Simulation summary

Compound & Symmetry & System & Functional & Remark & Work function [eV] & measured \\
\hline
CSi & Pmma & (100) surface plane, film 4.5 angstroms in thickness & PBEsol & - & 5.03 & CSi (hexagonal (listed as wurtzite), P63mc): work function = 4.4 eV \\
PtS$_{3}$SeTa & Pm & 2D slab, 1L & r²SCAN & - & 5.00 & - \\
MnGe & P213 & (001) surface, 9.4 Å film & LDA & - & 4.55 & - \\
O$_{2}$Ru & P4$_{2}$/mnm & (100) surface plane, film 4.5 angstroms in thickness & PBEsol & - & 5.40 & O2Ru (P42/mnm): work function = 4.8 eV \\
Y2AlSnGe2 & C2/m & (100) surface, 20.8 Å film & PBEsol & - & 3.07 & - \\
RuPdGe2 & Pmn21 & (010) surface, 5.8 Å film & r²SCAN & - & 4.86 & - \\
Pd & Fm$\bar{3}$m & (111) surface plane, film 9.1 angstroms in thickness & PBE & - & 5.28 & work function = 5.67 eV ((111) face, from a review of measurements) \\
AuCu$_{2}$Sn & Ama2 & (100) surface plane, film 4.4 angstroms in thickness & PW91 & - & 4.51 & - \\
HfNTi & Pmn2$_{1}$ & (100) surface plane, film 4.7 angstroms in thickness & PBE & - & 3.48 & - \\
C$_{6}$NbTa$_{2}$Ti$_{3}$ & C2/m & (100) surface plane, film 9.3 angstroms in thickness & r²SCAN & - & 3.98 & - \\
orthorhombic InS & - & (010) surface plane, film 21.4 angstroms in thickness & PBE & - & 4.29 & - \\
GeSiW & Ibam & (100) surface plane, film 12.0 angstroms in thickness & LDA & - & 4.65 & - \\
PtTe & R$\bar{3}$m & 2D slab, 3-layer stack & PBE+SOC & - & 4.48 & - \\
ordered W$_{0.5}$Mo$_{0.5}$Si$_{2}$ & - & (100)-oriented film, film thickness ca. 8 Å, Miller indices {001} in the underlying tetragonal lattice, Al substitution at the outermost Si positions & PBEsol & - & 3.36 & - \\
LaNiZnSi & Cmmm & (100) surface, 4.2 Å film & r²SCAN & - & 3.85 & - \\
ordered Ta$_{0.5}$Nb$_{0.5}$C & P$\bar{6}$m2 & (11$\bar{2}$0) surface plane, film 5.6 angstroms in thickness & PBEsol & - & 4.14 & - \\
FeSb$_{2}$ & Pnnm & (001) surface plane, film 7.8 angstroms in thickness & r²SCAN & doubtful & 4.38 & - \\
NiAs-type CrTe & P6$_{3}$/mmc & (10$\bar{1}$0) surface plane, film 10.5 angstroms in thickness & LDA & - & 4.70 & - \\
HfTiSi2 & Pmc21 & (010) surface, 5.1 Å film & RPBE & - & 3.77 & - \\
NiRuSi$_{2}$ & P2$_{1}$ & (100) surface plane, film 9.1 angstroms in thickness & r²SCAN & - & 4.50 & - \\
Au3AgIn & P3m1 & (11-20) surface, 4.6 Å film & PBE & - & 4.69 & - \\
GaSb & - & (110)-oriented film, roughly 9 Å in thickness, outermost Sb sites occupied by N & PBE & - & 4.79 & - \\
In & - & (111)-oriented film, thickness ≈ 9 Å & PBE & - & 3.84 & - \\
B20 NiSi & P2$_{1}$3 & (001) surface plane, film 8.9 angstroms in thickness & r²SCAN & - & 4.80 & NiSi (Pnma): work function = 4.84 eV (approximate value) \\